DFT results

Q: What does the RPA on the volume (on r2SCAN's orbitals) give for zinc-blende CdS in F-43m?
A: The equilibrium volume V$_{0}$ within the random phase approximation (RPA) is 25.05 Å³ per atom.
When it is measured, the volume is 24.81 Å³/atom (diffraction).

Q: What does the RPA on the volume (on r2SCAN's orbitals) give for Hg$_{6}$Tl in P4/mmm?
A: The equilibrium volume V$_{0}$ within the random phase approximation (RPA) is 28.50 Å³ per atom.

Q: What does the RPA on the volume (on r2SCAN's orbitals) give for AsTe in Fm$\bar{3}$m?
A: The equilibrium volume V$_{0}$ within the random phase approximation (RPA) is 25.50 Å³ per atom.

Task: estimate the the RPA on the volume (on r2SCAN's orbitals) result for AgAlTe2 in I-42d.
Answer: equilibrium volume V$_{0}$ within the random phase approximation (RPA) 30.49 Å³ per atom
Measurements on AgAlTe2 (I-42d) find a volume of 29.31 Å³/atom (diffraction).